Calculated properties

Crystal  Symmetry  System  Functional  Remark  Result  lab value
monoclinic AuNCO  Pm  -  r2SCAN+rVV10  -  atomic volume 14.0 Å^3/atom  -
cubic MnPt2Sb  Fm-3m  -  DFT-PBEsol  -  magnetization M 1.04 μB/atom  -
Zr2Si3C2Ge3  R3m  -  DFT-r2SCAN  -  density of states N(E) averaged over approximately E_F ± 0.2 eV 0.510 states/eV per atom  -
tetragonal Bi2S2Te  I4/mmm  -  PET-OMAD-S (machine-learned potential)  -  atomic volume 26.7 Å^3/atom  -
orthorhombic MgPb2Zn3Te6  Pmm2  -  WC  -  calculated bandgap energy 0.66 eV  -
hexagonal Na2TaVS4  P-6  -  MS0  -  heat of formation -1.19 eV atom⁻¹  -
C6HF5O  Cc  -  r2SCAN+D3(BJ)-ATM  -  calculated bandgap energy 3.30 eV  -
LiLa2RuO6  P21/c  +2% uniaxial strain along [100]  DFT-r2SCAN  -  magnetization M 0.30 μB/atom  -
rhombohedral Bi2Se3  R-3m  -  revM11  -  calculated smallest valence-to-conduction band gap at the same k-point 5.365 eV  band gap = 0.2 eV (trigonal layered, optical measurement)
Li2HfBr6  P-31m  -  TASK  -  m_h* (harmonic average over directions) 1.190 m_e  -
orthorhombic Y4Co3Zn  Pmm2  (010) plane strained biaxially by +1%  PBEsol+DMFT  -  long-time d-shell moment in the paramagnet (maximum over sites) 0.354 μ_B; maximum equal-time d-shell moment 1.467 μ_B; m*/m_band 1.341  -
trigonal Li2TeF6  P-31m  P-31m ordered phase, 33% dissimilar pairs  DD-r2SCANH  -  calculated bandgap energy 4.48 eV  -
rhombohedral InN (indium mononitride)  R3m  -  mBJ  -  electron band mass 0.08 m_e  InN (wurtzite, P63mc): electron mass = 0.07 m_e
rhombohedral SrSc2FeO6  R-3  -  DFT-HSE06  -  atomic volume 12.5 Å^3/atom  -
monoclinic Sb4AlN3As2  Cm  -  PET-OMAD-S (machine-learned potential)  -  atomic volume 20.5 Å^3/atom  -
tetragonal Pd6SbTe2  I4mm  at 7.5 GPa  DFT-r2SCAN  -  a-axis length 4.021 Å; c lattice constant 20.07 Å; crystallographic density D_x 10.39 g/cm3; average nearest-neighbour interatomic distance 2.664 Å; shortest Pd–neighbor distance in the first coordination shell 2.530 Å; maximum first-shell bond length around palladium 2.848 Å  -
β-quartz germanium oxide  P6_222  -  rev-vdW-DF2  doubtful  m_h* (harmonic average over directions) 3.737 m_e  -
rhombohedral Mg2LaAu2Ga2  R-3m  -  DFT (LDA)  -  density of states N(E) averaged over approximately E_F ± 0.2 eV 0.715 states/eV per atom  -
InSe  -  sheet, +1.6% uniaxial strain along a shortest lattice vector, other dimensions held  PBE0@PBE  -  VBM depth below vacuum 6.69 eV  -
orthorhombic La3Cd4  Immm  at the lattice parameters of La3Ga4  r2SCAN+rVV10+SOC  -  density of states N(E) averaged over approximately E_F ± 0.2 eV 1.334 states/eV per atom  -
Zr8V  I4/mmm  +3% biaxial strain in the (001) plane, other dimensions held  DFT-PBEsol  -  calculated bandgap energy 0.00 eV  -
orthorhombic GaB4P4Sb  Imm2  -  revTPSS  -  calculated bandgap energy 0.00 eV  -
orthorhombic In3GaP3As  Amm2  -  PET-OMat-S (machine-learned potential)  -  heat of formation -0.24 eV atom⁻¹  -
tetragonal ZrIr2Pt  P4/mmm  -  DFT-r2SCAN  -  Debye temperature Θ_D from the average sound velocity 398.8 K  -
trigonal SnPt2S2Se4  P3m1  uniaxial strain ∥ [0001]: +1.5%  r2SCAN+D3(BJ)  doubtful: the gap is so narrow that the bands may be crossed or inverted  calculated smallest valence-to-conduction band gap at the same k-point 1.065 eV  -
monoclinic HfTaTi2O8  C2/m  at the lattice parameters of HfTaNb2O8  PBEsol+DMFT  -  long-time d-shell moment in the paramagnet (maximum over sites) 0.419 μ_B; maximum equal-time d-shell moment 1.228 μ_B; m*/m_band 1.616  -
trigonal Co3Pd2Pt3  P3m1  -  MACE-MPA-0 (machine-learned potential)  -  atomic volume 14.2 Å^3/atom  -
tetragonal Rb2Cu2TiS4  P4_2/mcm  (001) plane strained biaxially by +1%  PET-OMat-S (machine-learned potential)  -  strain energy per atom 1.151 meV atom⁻¹; direction-averaged in-plane stress σ_ip (positive for tension) 0.768 GPa  -
Y3Ni2Ag3  P-62m  -  MACE-MPA-0 (machine-learned potential)  -  atomic volume 20.8 Å^3/atom  -
cubic MgMo5Se8  F-43m  -  DFT-r2SCAN  -  heat of formation -0.39 eV atom⁻¹  -
monoclinic BaPb2O3  C2/c  at 2 GPa  PET-OMAD-S (machine-learned potential)  -  atomic volume 20.3 Å^3/atom  -
orthorhombic Ag2SbOF5  Imm2  -  SevenNet-0+D3(BJ) (machine-learned potential)  without LO-TO splitting  highest-frequency Γ mode without LO–TO splitting 673 1/cm  -